rVV10 gives Fe7Pd (space group Pmmm) a density of states N(E) averaged over approximately E_F ± 0.2 eV of 0.970 states/eV per atom, a spin polarization near the Fermi level of -21.82 %, a Voigt–Reuss–Hill shear modulus of 65.36 GPa, an aggregate Young's modulus Y (VRH) of 172.9 GPa, a largest single-site spin moment (m_max) of 2.854 Bohr magnetons and an E_MCA (positive: easy axis, negative: easy plane) of 0.014 meV/atom.

PBEsol gives SrPtIn6 (space group P4/mmm) a density of states N(E) averaged over approximately E_F ± 0.2 eV of 0.327 states/eV per atom.

OFR2 gives WAu2Ni2 (space group C2/m) a density of states N(E) averaged over approximately E_F ± 0.2 eV of 0.413 states/eV per atom.

r2SCAN predicts that Cs2CrBr6 (space group Fm-3m) has a density of states N(E) averaged over approximately E_F ± 0.2 eV of 1.615 states/eV per atom, a spin polarization near the Fermi level of 49.89 % and a largest single-site spin moment (m_max) of 2.901 Bohr magnetons.

LAK predicts that TeO2Br2 (space group P4/mmm) has a density of states N(E) averaged over approximately E_F ± 0.2 eV of 0.467 states/eV per atom.

PBEsol gives CoNiC2 (space group Pm) a density of states N(E) averaged over approximately E_F ± 0.2 eV of 0.763 states/eV per atom and an average v_F of 2.460 10⁵ m/s.

LDA predicts that La2PtCuAl4 (space group Amm2) has a density of states N(E) averaged over approximately E_F ± 0.2 eV of 0.394 states/eV per atom.

OFR2 predicts that MgLu3Rh3Cu2 (space group Amm2) (under biaxial strain of +1.6% in the (001) plane) has a density of states N(E) averaged over approximately E_F ± 0.2 eV of 0.434 states/eV per atom.

LDA predicts that Cr3Ge (space group Pm-3n) has a density of states N(E) averaged over approximately E_F ± 0.2 eV of 0.759 states/eV per atom.

r2SCAN gives MnOsSi2 (space group P21) a density of states N(E) averaged over approximately E_F ± 0.2 eV of 0.569 states/eV per atom, a spin polarization near the Fermi level of 6.41 % and a largest single-site spin moment (m_max) of 2.404 Bohr magnetons.

LAK predicts that HfMnAuRh (space group F-43m) has a density of states N(E) averaged over approximately E_F ± 0.2 eV of 0.548 states/eV per atom, an average v_F of 6.315 10⁵ m/s, a spin polarization near the Fermi level of -11.95 % and a largest single-site spin moment (m_max) of 4.167 Bohr magnetons.

WC predicts that Co3Pt2 (space group P-3m1) (+0.75% biaxial strain in the (0001) plane) has a density of states N(E) averaged over approximately E_F ± 0.2 eV of 1.000 states/eV per atom, a spin polarization near the Fermi level of -37.86 % and a largest single-site spin moment (m_max) of 1.872 Bohr magnetons.

rSCAN gives SrPtGe3 (space group I4mm) (-4.5% biaxial strain in the (001) plane) a density of states N(E) averaged over approximately E_F ± 0.2 eV of 0.244 states/eV per atom.

HSE06 predicts that La2NBi (space group P4/nmm) has a density of states N(E) averaged over approximately E_F ± 0.2 eV of 0.048 states/eV per atom.

LDA predicts that SnZn4O5 (space group Immm) has a density of states N(E) averaged over approximately E_F ± 0.2 eV of 0.062 states/eV per atom.

MS-B86bl gives TiRu4In (space group F-43m) a density of states N(E) averaged over approximately E_F ± 0.2 eV of 1.070 states/eV per atom.

PBEsol predicts that Ta2Mo2CN3 (space group P3m1) (uniaxial strain ∥ [0001]: -1%) has a density of states N(E) averaged over approximately E_F ± 0.2 eV of 0.309 states/eV per atom, a strain energy per atom of 2.424 meV/atom and an axial stress under uniaxial loading (tensile positive) of -7.339 GPa.

r2SCAN predicts that BaCu2InSe3S (space group Cm) (uniaxial strain ∥ [010]: -3%) has a density of states N(E) averaged over approximately E_F ± 0.2 eV of 0.406 states/eV per atom, a strain energy per atom of 4.809 meV/atom and an axial stress under uniaxial loading (tensile positive) of -1.964 GPa.

PBEsol predicts that CoNiAl3 (space group Imm2) (under biaxial strain of +1% in the (100) plane) has a density of states N(E) averaged over approximately E_F ± 0.2 eV of 0.621 states/eV per atom, a strain energy per atom of 2.061 meV/atom and a mean biaxial stress (tension positive) of 2.603 GPa.

r2SCAN predicts that CeNiAl (space group P-62m) (remark: doubtful: the average over energy may be far from the value at the Fermi level itself, and can even change the other way) has a density of states N(E) averaged over approximately E_F ± 0.2 eV of 0.857 states/eV per atom.

r2SCAN gives Sc3As2Se (space group P-3m1) (+1.5% uniaxial deformation along [11-20], cell otherwise fixed) a density of states N(E) averaged over approximately E_F ± 0.2 eV of 0.289 states/eV per atom, a strain energy per atom of 2.197 meV/atom and an axial stress under uniaxial loading (tensile positive) of 2.403 GPa.

rSCAN predicts that Sc3BiS2 (space group Immm) has a density of states N(E) averaged over approximately E_F ± 0.2 eV of 0.500 states/eV per atom.

MVS gives Mn2CoCd (space group F-43m) (remark: not the ground state) a density of states N(E) averaged over approximately E_F ± 0.2 eV of 0.965 states/eV per atom, an average v_F of 2.996 10⁵ m/s, a spin polarization near the Fermi level of -66.14 % and a largest single-site spin moment (m_max) of 3.622 Bohr magnetons.

AM05 predicts that SrMnO3 (space group R-3c) (remark: not the ground state) has a density of states N(E) averaged over approximately E_F ± 0.2 eV of 0.286 states/eV per atom, a spin polarization near the Fermi level of 99.64 % and a largest single-site spin moment (m_max) of 2.378 Bohr magnetons. In the lab, SrMnO3 (Pm-3m) shows an ordered moment of 2.6 μB (for Mn, 77 K, neutron diffraction).

HSE06 gives Al2Co5Ni (space group I4/mmm) a density of states N(E) averaged over approximately E_F ± 0.2 eV of 0.312 states/eV per atom, a spin polarization near the Fermi level of -9.29 % and a largest single-site spin moment (m_max) of 1.746 Bohr magnetons.

WC predicts that CoPtIr2Si4 (space group Pm) has a density of states N(E) averaged over approximately E_F ± 0.2 eV of 0.254 states/eV per atom.

PBEsol predicts that NbSi3C4 (space group Amm2) (pressurized to 6 GPa) has a density of states N(E) averaged over approximately E_F ± 0.2 eV of 0.278 states/eV per atom.

PBEsol+SOC predicts that NbAg2 (space group P6/mmm) has a density of states N(E) averaged over approximately E_F ± 0.2 eV of 0.329 states/eV per atom and an average v_F of 4.775 10⁵ m/s.

r2SCAN gives Sc2Pb (space group P4/nmm) a density of states N(E) averaged over approximately E_F ± 0.2 eV of 0.590 states/eV per atom.

PBEsol+SOC gives ZrNbGe2 (space group P-6m2) (pressurized to 5 GPa) a density of states N(E) averaged over approximately E_F ± 0.2 eV of 0.531 states/eV per atom.

HSE06 gives Sr2HfTiSe6 (space group P4mm) a density of states N(E) averaged over approximately E_F ± 0.2 eV of 0.088 states/eV per atom.

rVV10 gives Co3Al4 (space group I4/mmm) a density of states N(E) averaged over approximately E_F ± 0.2 eV of 0.529 states/eV per atom, a spin polarization near the Fermi level of -14.75 %, a largest single-site spin moment (m_max) of 1.068 Bohr magnetons, an E_MCA (positive: easy axis, negative: easy plane) of -0.090 meV/atom, a K_MCA (> 0 for an easy axis) of -1.126 MJ/m³ and an orbital moment m_orb of the most strongly magnetic element of 0.041 Bohr magnetons.